{"formula": "α-ThSi2-type LaSi2", "xc": "PET-OMat-S (machine-learned potential)", "volume per atom [Å³/atom]": 21.7}
{"formula": "Co5RhPt2", "sg": "P3m1", "xc": "DFT (PBEsol)", "volume per atom [Å³/atom]": 12.3}
{"formula": "HgGeSe", "sg": "Pmn21", "case": "+1.2% biaxial strain in the (001) plane", "xc": "DFT (PBEsol)", "volume per atom [Å³/atom]": 25.2}
{"formula": "MnCoNi14", "sg": "Amm2", "xc": "PET-OMat-S (machine-learned potential)", "volume per atom [Å³/atom]": 10.9}
{"formula": "CaCoSb2", "sg": "P4/nmm", "case": "at 6 GPa", "xc": "DFT (r2SCAN)", "volume per atom [Å³/atom]": 21.3}
{"formula": "ordered ReS0.5Se1.5", "sg": "P3m1", "xc": "DFT-LDA", "remark": "doubtful: it relaxed to a cell whose proportions differ from the given one's by over 8%", "volume per atom [Å³/atom]": 18.0}
{"formula": "Ga2Al4P3Sb3", "sg": "P-4m2", "case": "-1.2% biaxial strain in the (001) plane", "xc": "MACE-MPA-0 (machine-learned potential)", "volume per atom [Å³/atom]": 24.5}
{"formula": "C7H9N", "sg": "Fdd2", "case": "at 2 GPa", "xc": "rVV10", "volume per atom [Å³/atom]": 8.0, "observed": "C7H9N (Fdd2) at ambient pressure: volume 9.48 Å³/atom (120 K, diffraction)"}
{"formula": "SrCd5Bi4", "sg": "P-3m1", "xc": "SevenNet-l3i5 (machine-learned potential)", "volume per atom [Å³/atom]": 32.0}
{"formula": "Mg2Cd3ZnS6", "sg": "P2/m", "case": "-1% uniaxial strain along [001]", "xc": "DFT (r2SCAN)", "volume per atom [Å³/atom]": 19.1}
{"formula": "W5Te8", "sg": "C2/m", "case": "+1.5% uniaxial strain along [001]", "xc": "DFT (r2SCAN)", "volume per atom [Å³/atom]": 24.3}
{"formula": "A15 Mo3Si", "case": "+1.5% biaxial strain in the (001) plane", "xc": "PET-OMAD-S (machine-learned potential)", "volume per atom [Å³/atom]": 14.7, "observed": "unstrained Mo3Si (Pm-3n): volume 14.61 Å³/atom (diffraction)"}
{"formula": "Pt3Ni4", "sg": "Immm", "case": "no spin", "xc": "DFT (PBEsol)", "volume per atom [Å³/atom]": 12.4}
{"formula": "Cu3CS4", "sg": "I-42m", "case": "-0.5% uniaxial strain along [001]", "xc": "DFT (PBEsol)", "volume per atom [Å³/atom]": 14.9}
{"formula": "B6P3AsSb2", "sg": "P3m1", "xc": "LAK", "volume per atom [Å³/atom]": 14.5}
{"formula": "PdCu", "sg": "R-3m", "case": "at 9 GPa", "xc": "PET-OMat-S (machine-learned potential)", "volume per atom [Å³/atom]": 13.0, "observed": "PdCu (Pm-3m) at ambient pressure: volume 13.34 Å³/atom (diffraction)"}
{"formula": "LiIrF6", "sg": "R-3m", "xc": "DFT (PBEsol)", "volume per atom [Å³/atom]": 12.9, "observed": "LiIrF6 (R-3): volume 12.60 Å³/atom (diffraction)"}
{"formula": "C9H5N", "sg": "P-1", "case": "-0.75% biaxial strain in the (001) plane", "xc": "r²SCAN+D3(BJ)", "volume per atom [Å³/atom]": 10.7, "observed": "unstrained C9H5N (P-1): volume 11.28 Å³/atom (120 K, diffraction)"}
{"formula": "Ta2B", "sg": "I4/mcm", "xc": "DFT (r2SCAN)", "volume per atom [Å³/atom]": 13.6, "observed": "volume 13.56 Å³/atom (diffraction)"}
{"formula": "Na3SbF6", "sg": "R3", "xc": "SevenNet-l3i5 (machine-learned potential)", "volume per atom [Å³/atom]": 15.4}
{"formula": "ordered InAs0.5SbP2.5", "sg": "I-4m2", "xc": "DFT (r2SCAN)", "volume per atom [Å³/atom]": 24.5}
{"formula": "ordered MgS0.25Se0.25Te0.5", "sg": "P-4m2", "xc": "SevenNet-l3i5 (machine-learned potential)", "volume per atom [Å³/atom]": 29.4}
{"formula": "C18H16O4S2", "sg": "P21/c", "case": "at 4 GPa", "xc": "PET-OMAD-S+D3(BJ) (machine-learned potential)", "volume per atom [Å³/atom]": 8.0, "observed": "C18H16O4S2 (P21/c) at ambient pressure: volume 10.39 Å³/atom (293 K, diffraction)"}
{"formula": "ordered Si0.5Sn0.5", "sg": "P63mc", "xc": "DFT (PBEsol)", "volume per atom [Å³/atom]": 26.9}